Calculated properties

SevenNet-0 (machine-learned potential) run on tetragonal GdSH (P4/nmm), at 6 GPa (remark: doubtful: it relaxed to a cell whose proportions differ from the given one's by over 8%) finished: mean atomic volume = 14.6 Å³/atom
r2SCAN meta-GGA run on orthorhombic Mg2AlSi2 (Immm), +1.6% uniaxial strain along [010], other dimensions held finished: DOS near E_F (about ±0.2 eV) = 0.325 states/eV per atom, strain energy = 2.802 meV/atom, uniaxial tensile stress (negative in compression) = 2.750 GPa
r2SCAN meta-GGA run on tetragonal Sr5Ag (P4/mmm), -2% biaxial strain in the (100) plane finished: length of lattice vector c = 16.36 Å, ρ = 3.358 g/cm3, average nearest-neighbor distance = 3.707 Å, shortest Sr–neighbor distance in the first coordination shell = 3.406 Å, longest Sr–neighbour distance in the first coordination sphere = 4.290 Å, lattice strain perpendicular to the (100) planes = 0.720 %
r2SCAN meta-GGA run on orthorhombic TiMoAs2 (Pmc21), +2% uniaxial strain along [001], other dimensions held finished: DOS near E_F (about ±0.2 eV) = 0.430 states/eV per atom, strain energy = 4.245 meV/atom, uniaxial tensile stress (negative in compression) = 4.230 GPa
AM05 run on trigonal Hf6N6TeS2 (P-31m) finished: formation enthalpy = -1.80 eV/atom
r2SCAN meta-GGA run on monoclinic ordered In0.375Ga0.5Al0.125As (Pm) finished: effective mass of electrons = 0.04 m_e
rSCAN run on B2 scandium phosphide finished: mean atomic volume = 17.5 Å³/atom; vs measured: ScP (Fm-3m): volume 18.74 Å³/atom (diffraction)
WC run on cubic RuCuP (F-43m), on the lattice of RuPtP finished: DOS near E_F (about ±0.2 eV) = 0.550 states/eV per atom, Fermi velocity averaged over the Fermi surface = 5.718 10⁵ m/s
HSE06 hybrid DFT run on monoclinic SrAg2Te2 (C2/c) finished: computed smallest valence-to-conduction band gap at the same k-point = 1.819 eV, G_VRH = 11.38 GPa, VRH Young's modulus = 30.51 GPa, energy per atom referenced to the P-3m1 structure = 75.87 meV/atom, Poisson's ratio ν_H in the Hill approximation = 0.340, polycrystalline longitudinal sound velocity = 2.836 km s⁻¹
r2SCAN+D3(BJ) run on monoclinic TaWMoS6 (Cm), -1% biaxial strain in the (001) plane finished: DOS near E_F (about ±0.2 eV) = 0.291 states/eV per atom, strain energy = 1.945 meV/atom, mean biaxial stress (tension positive) = -1.569 GPa
HSE06 hybrid DFT run on orthorhombic scandium digermanide (Cmcm), +3.38% shear strain between [100] and [001] finished: computed band gap E_g = 0.00 eV; vs measured: unstrained ScGe2 (Cmcm): band gap 0 eV (a metal, no gap)
AM05 run on BaAl2SnO6 (P4/mmm) finished: mean atomic volume = 10.8 Å³/atom
DFT (PBEsol) run on rhombohedral InAlO3 (R3c) finished: ε_s = 13.7
PET-OMAD-S (machine-learned potential) run on CaIn2BaCl6 (R3) (remark: without LO-TO splitting) finished: highest-frequency Γ mode without LO–TO splitting = 229 cm⁻¹
DFT-LDA run on orthorhombic YTa3O9 (Pnma), on the lattice of LaTa3O9 finished: computed smallest valence-to-conduction band gap at the same k-point = 2.627 eV
MACE-MPA-0 (machine-learned potential) run on U2PdC2 (I4/mmm) (remark: without LO-TO splitting) finished: highest-frequency Γ mode without LO–TO splitting = 441 cm⁻¹